Calculated properties

According to GGA-PBEsol, smithsonite (ZnCO3) (space group R-3c) (-1% biaxial strain in the (11-20) plane) (remark: without LO-TO splitting) has an ω_max(Γ) of 1409 cm-1. In experiments on unstrained ZnCO3 (R-3c), the highest zone-centre phonon is 1408 cm⁻¹ (powder, Raman).
According to BEEF-vdW, CoTe5 (space group No. 10) (remark: doubtful; without LO-TO splitting) has an ω_max(Γ) of 200 cm-1.
According to GGA-PBEsol, N3Ti2Y (space group No. 139) (remark: without LO-TO splitting) has an ω_max(Γ) of 606 cm-1.
At the PBE0 level, Al3In2P5 (space group No. 119) (remark: without LO-TO splitting) shows an ω_max(Γ) of 459 cm-1.
According to GGA-PBEsol, In3Nb5 (space group No. 65) (remark: without LO-TO splitting) has an ω_max(Γ) of 239 cm-1.
According to GGA-PBEsol, Zn2AlBiO6 (space group R3) (-2% biaxial strain in the (11-20) plane) (remark: without LO-TO splitting) has an ω_max(Γ) of 631 cm-1.
At the GGA-PBEsol level, B4HfY (space group No. 47) (remark: without LO-TO splitting) shows an ω_max(Γ) of 810 cm-1.
At the GGA-PBEsol level, BiCs2I6In (space group No. 148) (remark: without LO-TO splitting) shows an ω_max(Γ) of 111 cm-1.
According to GGA-PBEsol, Al6NbPt4Ta (space group No. 139) (remark: without LO-TO splitting) has an ω_max(Γ) of 344 cm-1.
According to GGA-PBEsol, Sc4Y (space group No. 139) (remark: without LO-TO splitting) has an ω_max(Γ) of 199 cm-1.
According to r²SCAN, Nb2C (space group P-3m1) (-1.2% uniaxial strain along [0001]) (remark: without LO-TO splitting) has an ω_max(Γ) of 616 cm-1.
At the GGA-PBEsol level, CuPt4 (space group No. 87) (remark: without LO-TO splitting) shows an ω_max(Γ) of 188 cm-1.
According to r²SCAN, Al3BaMg (space group No. 119) (remark: without LO-TO splitting) has an ω_max(Γ) of 310 cm-1.
According to r²SCAN, AsAuCs2 (space group No. 63) ((001)-plane biaxial strain: -1.5%) (remark: without LO-TO splitting) has an ω_max(Γ) of 201 cm-1.
According to SevenNet-l3i5 (machine-learned potential), Ba2CuF2O2 (space group No. 139) (shear strain of +3.6% between the [110] and [001] directions) (remark: doubtful: the differences between the cells may be largely numerical noise or rounding; without LO-TO splitting) has an ω_max(Γ) of 469 cm-1.
At the GGA-PBEsol level, Cs2I4InNa (space group No. 10) (remark: doubtful: two programs disagree under PBEsol; without LO-TO splitting) shows an ω_max(Γ) of 109 cm-1.
At the PET-OMAD-S (machine-learned potential) level, AuSbSn2 (space group No. 166) ((0001)-plane biaxial strain: +2%) (remark: without LO-TO splitting) shows an ω_max(Γ) of 117 cm-1.
At the r²SCAN level, AsBaCa2P (space group No. 99) (in the unit cell of BaCa2PSb) (remark: without LO-TO splitting) shows an ω_max(Γ) of 305 cm-1.
At the SevenNet-0 (machine-learned potential) level, BaNaO6Ti2 (space group No. 123) (remark: without LO-TO splitting) shows an ω_max(Γ) of 690 cm-1.
At the PBEsol+D3 level, CaS3 (space group No. 41) (in the unit cell of SrS3) (remark: without LO-TO splitting) shows an ω_max(Γ) of 467 cm-1.
According to HSE, cooperite (PtS) ((110)-plane biaxial strain: -1.6%) (remark: without LO-TO splitting) has an ω_max(Γ) of 494 cm-1.
According to HSE, CN2Ta6 (space group No. 162) (remark: without LO-TO splitting) has an ω_max(Γ) of 715 cm-1.
According to PET-MAD-S 1.6 (machine-learned potential), Ba2Br6KTl (space group No. 146) (remark: without LO-TO splitting) has an ω_max(Γ) of 133 cm-1.
According to HSE, AlAsB3N3 (space group No. 8) (remark: without LO-TO splitting) has an ω_max(Γ) of 1010 cm-1.